At the DFT-LDA level, the point defect I_S (next to 3 W) in hexagonal tungsten molybdenum sulfide (WMoS₄) (space group P-6m2) (1 in 16) shows a calculated widest band gap in the vicinity of the Fermi level of 0.439 eV and a calculated electronic gap between occupied and empty levels of 0.000 eV. In the lab, undoped WMoS4 (alloy, P63/mmc) shows a band gap of 1.4 eV (photoluminescence at ambient conditions). At the PBE+D3(BJ) level, the point defect N_S in trigonal HfSnSSe₃ (space group P3m1) (1 in 4) shows a length of lattice vector a of 3.693 Å, a cell parameter along the c axis of 11.87 Å, an average nearest-neighbor distance at the 3-coordinate dopant site of 2.184 Å and a relative variation of the volume per atom of -3.267 %. At the r2SCAN meta-GGA level, the (100) surface of monoclinic RuCoGeSi (space group P2₁) (13.9 Å film) shows a magnetic moment per atom of 0.17 μB per atom. According to GGA-PBEsol, the neutral point defect V_Ca in hexagonal Ca-Cu compound CaCu₅ (space group P6/mmm) (36-atom cell) has a mean outward displacement of first-shell atoms from the defect site of -0.054 Å and a largest host-atom relaxation distance of 0.239 Å.